Compound; Space group; Method; Remark; E_form [eV atom⁻¹]; observed
LuPdAl; P-62m, No. 189; HSE; doubtful: it includes the strain energy of another functional's geometry; -1.0; -
In3GaAl2N6; C2, No. 5; PET-OMat-S+D3(BJ) (machine-learned potential); -; -0.6; -
BaSr; P-3m1; PET-OMAD-S (machine-learned potential); -; 0.0; -
MgAg2SnTe3Se; Cm, No. 8; r²SCAN; -; -0.4; -
Ca2PtO4; Pbam, No. 55; MACE-MPA-0+D3(BJ) (machine-learned potential); -; -2.2; -
Fe4SiGe3; Im-3m; SCAN; -; 0.0; -
BaCaTiSe4; P2_1/m, No. 11; PET-OMat-S+D3(BJ) (machine-learned potential); -; -1.6; -
CdSiSb2; I-42d; WC; doubtful: it includes the strain energy of another functional's geometry; 0.1; -
Sn4PtS10; C2/m, No. 12; SevenNet-0+D3(BJ) (machine-learned potential); -; -0.5; -
Mg2GaAl2; P2/m, No. 10; MS-B86bl; -; 0.0; -
AgCuAu2Sn2; Cmme; HSE; doubtful: it includes the strain energy of another functional's geometry; -0.1; -
YRu4As6P6; R-3; vdW-DF3-opt2; doubtful: it includes the strain energy of another functional's geometry; -0.5; -
ordered TaPd9In1.5Ga0.5; I4/mmm, No. 139; MACE-MPA-0 (machine-learned potential); -; -0.5; -
TiMoN; P4/nmm; PET-MAD-S 1.6 (machine-learned potential); -; -1.2; -
RhNi3Al4; P4/mmm, No. 123; GGA-PBEsol; -; -0.8; -
coesite (SiO2); -; DFT-LDA; doubtful: it includes the strain energy of another functional's geometry; -3.1; formation enthalpy -216.4 kcal/mol, or -3.128 eV/atom (coesite)
Ag2TeI6; R-3, No. 148; PET-OMat-S+D3(BJ) (machine-learned potential); -; -0.4; -
ordered Cd0.25Zn0.75O; I-42m, No. 121; HSE; -; -1.4; -
SrPd4In6; I-42m, No. 121; mBEEF; doubtful: it includes the strain energy of another functional's geometry; -0.6; -
BaGeAs2; I-42d; r²SCAN+D3(BJ); doubtful: it includes the strain energy of another functional's geometry; -0.7; -
ordered Mo0.875W0.125N; C2/m, No. 12; PET-OMat-S (machine-learned potential); -; -0.4; -
Y8C3N; R-3m, No. 166; PET-MAD-S 1.6 (machine-learned potential); -; -0.7; -
B20 PdGa; -; PET-OMat-S (machine-learned potential); -; -0.7; formation enthalpy -143.2 kJ/mol (powder, direct synthesis calorimetry)
Mo2O2Br3Cl5; P1; r²SCAN+rVV10; -; -1.3; -
Sr2GeO4; P2_1/m, No. 11; AM05; doubtful: it includes the strain energy of another functional's geometry; -2.5; -
VW8Mo4; R-3m, No. 166; HSE; doubtful: it includes the strain energy of another functional's geometry; 0.0; -
La2NiAu2; C2/m, No. 12; PET-OMat-S (machine-learned potential); -; -0.7; -
In3TeSeS2; P-1, No. 2; GGA-PBEsol; -; -0.4; -
Te4O4Se3S; Cm, No. 8; rev-vdW-DF2; doubtful: it relaxed to a cell whose proportions differ from the given one's by over 8%; -0.5; -
Sc4P3Te; P6_3/mmc, No. 194; r²SCAN+SOC; -; -1.7; -
Sn6CuAg5; R-3, No. 148; PET-MAD-S 1.6 (machine-learned potential); -; 0.1; -
Ba2PtGa; R3m, No. 160; HSE; doubtful: it includes the strain energy of another functional's geometry; -0.7; -